compound, symmetry, case, observed, theory, remark, result
Ti₂RuIr, #225, -, -, linear response in LDA, -, maximum Stoner factor 0.53
Ca₂NiRhH₆, #225, -, -, r2SCAN, -, enthalpy of formation -0.59 eV per atom
orthorhombic FeS₂, -, -, highest zone-centre phonon = 455 cm⁻¹ (Raman scattering), r2SCAN, without LO-TO splitting, maximum zone-center phonon frequency (no LO-TO splitting) 458 cm^-1
NH4Cl3, P-42m, -, -, HSE06, -, theoretical band-gap energy 3.08 eV
NaCuZrTe₃, #63, -, -, r2SCAN+rVV10, -, mass per unit volume 5.86 g/cm3; energy above the lowest-energy combination of other phases 8 meV atom⁻¹; atomisation energy per atom 3.99 eV per atom; electronic density of states at the Fermi level N(E_F) 0.08 per eV per atom
Tl4SnTe3, I4/mcm, -, -, HSE06, -, theoretical band-gap energy 0.23 eV
Li₂LaSe₂I, #164, -, -, "a learned potential, at 300 K with vibrations, on a structure that the potential relaxed and DFT didn't", -, volume at 300 K from a machine-learned potential including vibrational effects 26.31 Å^3/atom
CaAg₂Al₃, #191, -, -, r2SCAN, -, mass per unit volume 4.86 g/cm3; energy above the lowest-energy combination of other phases -28 meV atom⁻¹; atomisation energy per atom 3.40 eV per atom; electronic density of states at the Fermi level N(E_F) 0.25 per eV per atom
SrC₄O₄, #15, -, -, r2SCAN, -, mass per unit volume 2.68 g/cm3; energy above the lowest-energy combination of other phases 357 meV atom⁻¹; atomisation energy per atom 6.08 eV per atom
IrPd6Pt9P2, C2/m, -, -, r2SCAN, -, polarization contrast in reflectance at 633 nm 1 points; ratio of the two largest principal plasma energies (smaller/larger) 0.85; imaginary part of the interband dielectric function averaged over 800–2500 nm 74.7; ⟨σ_abs⟩/V over the 700–1350 nm band for a small sphere in H₂O 2.8 μm² per μm³; ⟨σ_abs⟩/V over the 400–700 nm band for a small sphere in H₂O 13.8 μm² per μm³
LaSBr, P21/c, temperature: 300, -, "Boltzmann equation in PET-MAD, on a structure that the potential relaxed and DFT didn't", -, "average κ_L at 300 K (MLIP, BTE) 1.52 W/m-K; κ_L along the highest-κ_L direction (BTE, MLIP, 300 K) 1.74 W/m-K; lowest directional lattice thermal conductivity at 300 K from the Boltzmann transport equation with a machine-learning interatomic potential 1.19 W/m-K; MLIP-based Boltzmann-transport lattice thermal conductivity anisotropy (highest/lowest direction) at 300 K 1.46; isotopically pure mean κ_L at 300 K (MLIP, BTE) 1.53 W/m-K; MLIP-predicted mean relative line width of the phonon modes at 300 K from the Peierls-Boltzmann equation 2.6 %"
LaMgPb, #139, -, -, r2SCAN, -, theoretical band-gap energy 0.00 eV
MgNb₂B₆, #191, -, -, r2SCAN, -, mass per unit volume 5.41 g/cm3; energy above the lowest-energy combination of other phases 32 meV atom⁻¹; atomisation energy per atom 6.34 eV per atom; electronic density of states at the Fermi level N(E_F) 0.29 per eV per atom
HfZrN₂, #166, -, -, r2SCAN, -, mass per unit volume 10.48 g/cm3; energy above the lowest-energy combination of other phases 51 meV atom⁻¹; electronic density of states at the Fermi level N(E_F) 0.30 per eV per atom
ScGa₃N₄, #156, -, -, r2SCAN, -, volume per atom 11.6 Å^3/atom
BaCd2, Imma, -, -, isotropic Eliashberg theory in PBEsol, -, superconducting critical temperature T_c from the isotropic Eliashberg equations 0.1 K
BiCO₂I₃, #155, -, -, r2SCAN+rVV10, -, theoretical minimum vertical gap between the valence and conduction bands 0.66 eV
Sr₂MgMoO₆, #87, -, -, r2SCAN, -, mass per unit volume 5.29 g/cm3; energy above the lowest-energy combination of other phases -45 meV atom⁻¹; atomisation energy per atom 5.70 eV per atom
Sc₂WAlC₂, #194, -, -, "r2SCAN, from the optical spectrum", -, intraband plasma frequency 4.06 eV
PdSeF, #131, -, -, r2SCAN+rVV10, -, maximum plasma frequency 7.94 eV; ratio of the largest to the intermediate principal plasma frequency 4.8
Y3InH4, P4/mmm, -, -, r2SCAN, -, r2SCAN resistivity of a square wire of width 8 nm at 300 K 34.6 μΩ-cm
SrAs, #189, "gap: HSE06, wavelength: 589, thickness: 500", -, r2SCAN+rVV10, -, theoretical Kane energy at the minimum direct band gap 0.25 eV
Tl₄BeO₂F₂, #5, -, -, DD-r2SCANH with spin-orbit coupling, -, theoretical band-gap energy 2.26 eV
Li₂Si₇O₁₅, #39, -, -, r2SCAN+rVV10, -, static k value 4.5
NaSr₂IO₆, #14, -, -, r2SCAN, -, enthalpy of formation -1.99 eV per atom
MoAlSi, #153, -, -, PET-OMAD, -, thermal pressure coefficient at 300 K from a machine-learning potential 4.16 MPa/K
LiTe₂Cl₃, #12, -, -, r2SCAN+D4, -, total magnetic moment per atom 0.00 μ_B/atom
BaMgSn, P4/nmm, -, -, r2SCAN with spin-orbit coupling, -, "signed inversion gap at the r2SCAN level (positive if normal, negative if inverted) -0.12 eV"
K₂Ge₃O₇, #15, -, -, DD-r2SCANH with spin-orbit coupling, -, theoretical band-gap energy 6.62 eV
KCuZrS₃, #63, -, -, PBE, -, volume per atom 22.1 Å^3/atom
Sn₂S₃, #148, -, -, r2SCAN+rVV10, -, theoretical minimum vertical gap between the valence and conduction bands 0.92 eV
Na₃As, #194, -, -, r2SCAN+rVV10, -, theoretical Kane energy at the minimum direct band gap 4.37 eV; theoretical absorption onset relative to the band gap 0.09 eV